DFT results

Within GW (G0W0 from PBE), GeSi in Pmma, orthorhombic is found to have a calculated bandgap energy of 0.86 eV. Experiment gives Si0.5Ge0.5 (alloy, amorphous) an optical gap of 1.45 eV (film, hydrogenated a-Si,Ge:H, about 50 at.% Ge, glow discharge, Tauc plot).

Within r²SCAN, AsGa₂Sb in P3m1, trigonal is found to have an enthalpy of formation of -0.29 eV/atom.

scandium trifluoride (ScF₃) in P3̄m1, trigonal (under an applied pressure of 12 GPa) was studied in GGA-PBEsol, where its a equals 3.564 Å, its lattice parameter c equals 3.946 Å, its ρ_calc equals 3.900 g cm⁻³, its average distance from each atom to its closest neighbor equals 2.049 Å and its average distance from the Sc site to its 8 nearest neighbors equals 2.087 Å. Experimentally, ScF3 (Pm-3m) at ambient pressure has a density of 2.5 g/cm³.

IrMoO₅ in Pmma, orthorhombic was studied in MS2, where its calculated bandgap energy equals 0.00 eV.

Within DFT-LDA, GeNi₂Si in P2₁/m, monoclinic ((001) plane strained biaxially by +1.2%) is found to have an average DOS within approximately ±0.2 eV of the Fermi level of 0.263 states/eV per atom.

NbW2MoTe8 in Pmm2 was studied in PET-OMat-S (machine-learned potential) (remark: doubtful: it includes the strain energy of another functional's geometry), where its enthalpy of formation equals -0.22 eV/atom.

Within GGA-PBEsol, a two-dimensional structure of Se₄SnV is found to have an average distance from each atom to its closest neighbor of 2.522 Å, a separation of the outermost nuclei along the surface normal of 3.120 Å, an a of 3.476 Å, a b of 6.578 Å and an average distance from the V site to its 6 nearest neighbors of 2.494 Å.

Within PET-MAD-S 1.6 (machine-learned potential), Al3PN4 in P3m1 is found to have a wavenumber of the lowest-lying optical phonon at the Brillouin zone centre (negative if imaginary) of -363.4 1/cm.

Within GGA-PBE, AlInSb₂ in F4̄3m, cubic is found to have a relative energy E_rel (reference: P4̄m2 ordering) of 7.837 meV atom⁻¹.

GaN₃Sc₂ in Immm, orthorhombic was studied in GGA-PBEsol (remark: without LO-TO splitting), where its highest-frequency Γ mode without LO–TO splitting equals 596 1/cm.

Cl₂CuF₂In in P4mm, tetragonal (lattice parameters set to LuCuF₂Cl₂ values) was studied in GGA-PBE, where its calculated bandgap energy equals 0.00 eV.

Within GGA-PBE, Ag₃Co in Pmm2, orthorhombic is found to have a net magnetic moment μ of 0.43 μB/atom.

Fe₃RuSi₄ in R3, rhombohedral ((0001) plane strained biaxially by -0.5%) was studied in GW (G0W0 from PBE) (remark: doubtful: the gap is so narrow that the bands may be crossed or inverted), where its calculated bandgap energy equals 0.13 eV.

Within GGA-PBEsol, cadmium telluride (CdTe) in P6₃/mmc, hexagonal is found to have a cell volume per atom of 27.3 Å3/atom. Measurements on CdTe (F-43m) find a volume of 34.01 Å³/atom (diffraction).

Within SevenNet-0+D3(BJ) (machine-learned potential), Sn2PtS5Se in Cm is found to have an incompressibility of 44 GPa.

BN in F-43m (-1.5% uniaxial strain along [111]) was studied in GFN1-xTB (tight binding), where its E_strain equals 4.033 meV atom⁻¹ and its axial stress under uniaxial loading (tensile positive) equals -14.76 GPa.

AlO₆Y₃ in R3, rhombohedral was studied in HSE06@PBE, where its calculated min. direct gap equals 6.357 eV.

Hg₆S₂SeTe₃ in P31m, trigonal was studied in PET-OMat-S (machine-learned potential), where its C44 equals 10.11 GPa, its polycrystalline Poisson's ratio ν (Hill average) equals 0.356, its polycrystalline P-wave velocity equals 2.732 km s⁻¹, its transverse sound velocity v_t of the polycrystalline aggregate equals 1.291 km s⁻¹ and its θ_D^el equals 135.5 K.

CaO₆PbSn₂ in P4/mmm, tetragonal was studied in SevenNet-l3i5 (machine-learned potential), where its enthalpy of formation equals -1.70 eV/atom.

Within GGA-PBEsol, KLaSn2O6 in P4/mmm (at 2.5 GPa) is found to have a cell volume per atom of 13.2 Å3/atom.

Within HSE, niobia (Nb₂O₅) in Pbam, orthorhombic ((001) plane strained biaxially by +1.5%) is found to have a calculated bandgap energy of 3.75 eV. Measurements on unstrained Nb2O5 (phase not stated) find a band gap of 3.4 eV (approximate).

Within GGA-PBE, beta-tin monotelluride (under an applied pressure of 6 GPa) is found to have a calculated bandgap energy of 0.00 eV. Measurements on SnTe (NaCl type, Fm-3m) at ambient pressure find a band gap of 0.18 eV (300 K).

Within GGA-PBE, O₆RuSr₂Zr in C2/m, monoclinic (uniaxial [100] strain of +3%) is found to have a cell volume per atom of 13.4 Å3/atom.

Within MACE-MPA-0 (machine-learned potential), S₄SnW in Cmmm, orthorhombic (remark: doubtful: it relaxed to a cell whose proportions differ from the given one's by over 8%) is found to have a cell volume per atom of 22.0 Å3/atom.

Within GGA-PBEsol, Cd₃Zn in Pm3̄m, cubic is found to have a ρ_calc of 8.714 g cm⁻³, an average distance from each atom to its closest neighbor of 3.005 Å, an a of 4.249 Å and an average distance from the Cd site to its 12 nearest neighbors of 3.005 Å.

Al₂AsP in Pm, monoclinic (lattice parameters set to Ga₂PAs values) was studied in GFN1-xTB (tight binding), where its wavenumber of the lowest-lying optical phonon at the Brillouin zone centre (negative if imaginary) equals 59.43 1/cm.

Within rSCAN, NbO₂SrTe in P4/mmm, tetragonal is found to have an average DOS within approximately ±0.2 eV of the Fermi level of 0.389 states/eV per atom.

Within rSCAN, O₆PbSc₂Zr in I4̄2m, tetragonal is found to have a calculated bandgap energy of 3.06 eV.

InGa3N4 in Pm was studied in GGA-PBE, where its a equals 5.384 Å, its b equals 3.301 Å, its lattice parameter c equals 5.754 Å, its ρ_calc equals 6.171 g cm⁻³, its average distance from each atom to its closest neighbor equals 1.986 Å and its angle β between the conventional lattice vectors a and c equals 90.09 deg.

CuAu-type As₂GaIn ((001) plane strained biaxially by +1.5%) was studied in GGA-PBE, where its wavenumber of the lowest-lying optical phonon at the Brillouin zone centre (negative if imaginary) equals 61.12 1/cm.

Within DFT-LDA, GeSiTiV in Pm, monoclinic (biaxially strained by +1.6% in the (010) plane, cell otherwise fixed) is found to have an average DOS within approximately ±0.2 eV of the Fermi level of 0.674 states/eV per atom and a Fermi velocity averaged over the Fermi surface of 3.273 10⁵ m/s.

CdSeTeZn in Pmm2, orthorhombic (uniaxial [010] strain of +2%) was studied in PBE+D3(BJ), where its electron band mass equals 0.07 m0.